Calculated properties

We ran DFT-r2SCAN on Co₂GaHf₂InIr₂ (P4̄m2) and found that its ΔHf is -0.66 eV atom⁻¹. When GeSc₂Te (P3m1) (ordering with P3m1 symmetry, 38% of pairs unlike) is calculated with DFT-PBEsol, the ΔHf is -0.96 eV atom⁻¹. We ran DFT-HSE06 on cadmium diarsenide (Pna2₁) and found that its ΔHf is -0.16 eV atom⁻¹. In experiments on CdAs2 (I4122), the formation enthalpy is -23.4 kJ/mol (emf of a molten-salt cell). When Pb2Cu2Cr2TeS5 (Pm) is calculated with WC (remark: doubtful: it includes the strain energy of another functional's geometry), the ΔHf is -0.45 eV atom⁻¹. We ran MACE-MPA-0 (machine-learned potential) on cadmium nitride (C2/m) and found that its ΔHf is 0.57 eV atom⁻¹. As measured, Cd3N2 (Sc2O3 type, Ia-3) has a formation enthalpy of 38.6 kcal/mol (298 K). We ran DFT-r2SCAN on CsPdRbSi₂ (P3m1) and found that its ΔHf is -0.06 eV atom⁻¹. When Ba₂GePbS₈Sr₂ (Pm) is calculated with DFT-HSE06, the ΔHf is -1.45 eV atom⁻¹. We ran r2SCAN+D3(BJ) on Sn2TiTe6 (C2/m) (remark: doubtful: it includes the strain energy of another functional's geometry) and found that its ΔHf is -0.33 eV atom⁻¹. When BiSbTe2O7 (C2/m) is calculated with MACE-MPA-0 (machine-learned potential), the ΔHf is -1.31 eV atom⁻¹. We ran r2SCAN-L on LiCuAl2Se2S2 (C2) and found that its ΔHf is -1.07 eV atom⁻¹. We ran DFT-HSE06 on As₃SnZn₂ (Cc) (remark: doubtful: it includes the strain energy of another functional's geometry) and found that its ΔHf is -0.16 eV atom⁻¹. We ran DFT-HSE06 on Hf₃O₂P₄Zr (Amm2) (remark: doubtful: it includes the strain energy of another functional's geometry) and found that its ΔHf is -1.68 eV atom⁻¹. When CBrAs (R3m) is calculated with MS-B86bl (remark: doubtful: it includes the strain energy of another functional's geometry), the ΔHf is 1.04 eV atom⁻¹. When Ca₂O₆RuSb (C2/m) is calculated with DFT-PBEsol, the ΔHf is -2.03 eV atom⁻¹. We ran DFT-r2SCAN on Au₂FeMn₅N₂ (I4/mmm) and found that its ΔHf is -0.46 eV atom⁻¹. When BMg₂Pd₆ (Fm3̄m) is calculated with DFT-PBEsol, the ΔHf is -0.61 eV atom⁻¹. When HfPd2O6 (P-31m) is calculated with DFT-PBEsol, the ΔHf is -1.42 eV atom⁻¹. When F₆HgRb₂Zn (Fm3̄m) is calculated with DFT-r2SCAN, the ΔHf is -2.51 eV atom⁻¹. We ran DFT-r2SCAN on AgAl₂Ni₆ (Fmmm) (remark: doubtful: it includes the strain energy of another functional's geometry) and found that its ΔHf is -0.18 eV atom⁻¹. When GaO₃Ti (R3c) is calculated with DFT-r2SCAN, the ΔHf is -2.54 eV atom⁻¹. We ran DFT-HSE06 on FeNi₉Zr₂ (P4/mmm) and found that its ΔHf is -0.33 eV atom⁻¹. When CsTiSe2 (C2/c) is calculated with DFT-PBEsol, the ΔHf is -1.21 eV atom⁻¹. When AgAu₃O₄ (P1̄) (ordering with P1̄ symmetry, 46% of pairs unlike) is calculated with SevenNet-0 (machine-learned potential), the ΔHf is -0.09 eV atom⁻¹. We ran DFT-r2SCAN on Al₂Mg₂S₂Se₃ (P3̄m1) (remark: doubtful: it includes the strain energy of another functional's geometry) and found that its ΔHf is -1.33 eV atom⁻¹.